Simulation summary

Calculations on orthorhombic RuOS in Pmn21, orthorhombic (biaxial ε_∥ = +0.8%, (001) plane) with HSE06@PBE yield a computed E_gap of 2.72 eV.
As measured, unstrained VB2 (P6/mmm) has a band gap of 0 eV (a metal, no gap). With DFT-PBEsol, we obtain for AlB2-type VB2 in P6/mmm (-1.6% uniaxial strain along [1-100]) a computed E_gap of 0.00 eV.
Measurements on VN (NaCl type, Fm-3m) find a band gap of 0 eV (a metal, no gap). Calculations on WC-type VN in P-6m2 with HSEsol yield a computed E_gap of 0.00 eV.
Calculations on orthorhombic SnGe2Te3 in Immm, orthorhombic with HSE06@PBE yield a computed E_gap of 0.35 eV.
Calculations on monoclinic platinum palladium nickel silicide PtPd2Ni3Si3 in Pm, monoclinic (biaxial ε_∥ = +1%, (001) plane) with DFT-PBE yield a computed E_gap of 0.00 eV.
With HSE06@PBE, we obtain for orthorhombic Ge3HfO8 in Immm, orthorhombic (-0.75% uniaxial deformation along [010]) a computed E_gap of 3.43 eV.
With GW (G₀W₀@PBE), we obtain for SiSn in F-43m a computed E_gap of 0.90 eV.
In the lab, Sr3NSb (Pm-3m) shows an optical gap of 1.15 eV (at an unstated temperature, by diffuse reflectance, on a powder). Calculations on antiperovskite Sr3NSb in Pm-3m with PBE0 yield a computed E_gap of 1.70 eV.
With DFT-PBE, we obtain for triclinic sodium chromium manganese oxide NaCrMn3O8 in P-1, triclinic a computed E_gap of 0.21 eV.
Calculations on Mn6FePd in Pm-3 with DFT-PBEsol (remark: not the ground state) yield a computed E_gap of 0.00 eV.
Calculations on trigonal ZnCd3Se2Te2 in P3m1, trigonal with DFT-PBE (remark: doubtful: the gap is so narrow that the bands may be crossed or inverted) yield a computed E_gap of 0.04 eV.
With revPBE, we obtain for Ag6STeBr2 in C2 a computed E_gap of 0.51 eV.
In the lab, InSe (P63/mmc) shows a band gap of 1.28 eV. Calculations on β-InSe with PBE0 yield a computed E_gap of 1.78 eV.
Calculations on rhombohedral ordered Cd0.5Zn0.5Te in R3m, rhombohedral (biaxial ε_∥ = -4.5%, (0001) plane) with HSE06@PBE yield a computed E_gap of 1.45 eV.
In the lab, In0.5Ga1.5O3 (alloy) shows a band gap of 4.55 eV (film). Calculations on monoclinic ordered In0.5Ga1.5O3 in Cm, monoclinic (biaxial ε_∥ = +1%, (001) plane) with HSE06@PBE yield a computed E_gap of 3.15 eV.
Calculations on CaFCl in F-43m with HSE06@PBE yield a computed E_gap of 8.21 eV.